Within r2SCAN meta-GGA, AuPbTeF in P4/nmm, No. 129 (at 6 GPa) is found to have a calculated band gap of 0.53 eV.
ordered In0.5Al0.5P0.5As0.5 in P3m1, No. 156 was studied in PBE0, where its calculated smallest direct gap equals 2.375 eV.
Measurements on unstrained ZnO (P63mc) find a volume of 11.90 Å³/atom (293 K, diffraction). Within DFT-LDA, B1 zinc monoxide (-1% uniaxial strain along [001]) is found to have a volume of 9.3 Å³ per atom.
Y6C3SeS2 in C2/m, No. 12 was studied in rev-vdW-DF2 (remark: doubtful: it includes the strain energy of another functional's geometry), where its energy of formation equals -1.41 eV per atom.
Within GGA-PBEsol, CaZnBr2 in R-3m (on the lattice of CaHgBr2) is found to have a lowest optical phonon at the zone centre (negative if imaginary) of 17.73 cm⁻¹, a mean electronic relative permittivity of 3.837, a long-wavelength refractive index (mean over directions) of 1.959 and a birefringence (extraordinary less ordinary index) of -0.093.
ordered Sn0.25Ge0.75 in P3m1, No. 156 (-3% uniaxial strain along [11-20]) was studied in HSEsol, where its density of states within about 0.2 eV of the Fermi level equals 0.028 states/eV per atom.
K2PtAs2 in Cmcm, No. 63 was studied in GGA-PBEsol, where its energy of formation equals -0.47 eV per atom.
3R beta-CuCNS in R3m, No. 160 (+2% uniaxial strain along [11-20]) was studied in GGA-PBEsol, where its lowest optical phonon at the zone centre (negative if imaginary) equals 127.0 cm⁻¹, its mean electronic relative permittivity equals 5.020 and its long-wavelength refractive index (mean over directions) equals 2.240.
Within GGA-PBEsol, HfV3Ga2C2 in P3m1, No. 156 is found to have an elastic constant C33 of 299.0 GPa, an elastic constant C44 of 133.5 GPa, a Poisson's ratio (Hill average) of 0.225, a longitudinal speed of sound in a polycrystal of 6.415 km/s, a transverse speed of sound in a polycrystal of 3.823 km/s and an elastic Debye temperature of 541.0 K.
Within GGA-PBEsol, Cs2POF5 in I4mm, No. 107 is found to have a shear modulus (Hill average) of 6.71 GPa, a Young's modulus (Hill average) of 17.99 GPa, an elastic constant C11 of 27.11 GPa, an elastic constant C12 of 14.38 GPa and an elastic constant C13 of 14.55 GPa.
Within GGA-PBEsol, CsKAuP in P2_1/m, No. 11 (remark: doubtful) is found to have a hole mass (harmonic mean over directions) of 1.371 m_e.
Within HSE06 hybrid DFT, Ti2AuNi3Al2 in P-4m2 is found to have a calculated band gap of 0.00 eV.
ordered ZrTa0.5Nb0.5Ge in Immm, No. 71 (-1.5% biaxial strain in the (001) plane) was studied in GGA-PBEsol, where its lowest optical phonon at the zone centre (negative if imaginary) equals 119.2 cm⁻¹.
CsRbCaH4 in I4mm, No. 107 was studied in GGA-PBEsol (remark: without LO-TO splitting), where its top optical phonon equals 1116 cm⁻¹.
Within DFT-LDA, ordered W0.5Mo0.5S1.75Se0.25 in P3m1, No. 156 (remark: doubtful: it includes the strain energy of another functional's geometry) is found to have an energy of formation of -1.02 eV per atom.
Ta6NiPt3 in Amm2, No. 38 was studied in GGA-PBEsol (remark: doubtful: it relaxed to a cell whose proportions differ from the given one's by over 8%), where its energy of formation equals -0.41 eV per atom.
aluminium monoxycarbide in I-42d, No. 122 was studied in r2SCAN meta-GGA, where its lowest optical phonon at the zone centre (negative if imaginary) equals 280.6 cm⁻¹, its mean lattice thermal conductivity at 300 K equals 43.35 W/(m K), its lattice thermal conductivity across the c axis at 300 K equals 40.89 W/(m K), its lattice thermal conductivity along the c axis at 300 K equals 48.26 W/(m K) and its mean lattice thermal conductivity at 300 K with a single isotope of each element equals 43.42 W/(m K).
Within GGA-PBEsol, Sr3ZnAl3Si2 in P-62m, No. 189 is found to have a volume of 22.4 Å³ per atom.
TiGeSi2O8 in Immm, No. 71 was studied in r2SCAN+D3(BJ), where its mean electronic relative permittivity equals 4.363 and its long-wavelength refractive index (mean over directions) equals 2.089.
Within GGA-PBEsol, HfZr2Au in P4/mmm, No. 123 is found to have an energy of formation of -0.34 eV per atom.
Within r2SCAN meta-GGA, ordered K1.5Rb0.5CuSb in Pm, No. 6 is found to have a transverse speed of sound in a polycrystal of 1.500 km/s and an elastic Debye temperature of 155.1 K.
Within HSE06 hybrid DFT, ordered Si0.25Ge0.75 in R3m, No. 160 (-3% biaxial strain in the (0001) plane) is found to have a volume of 21.1 Å³ per atom.
Within GGA-PBEsol, TlPd5As in P4/mmm (remark: without LO-TO splitting) is found to have a top optical phonon of 239 cm⁻¹.
Within DFT-LDA, RhAl7 in P4/mmm, No. 123 is found to have a calculated band gap of 0.00 eV.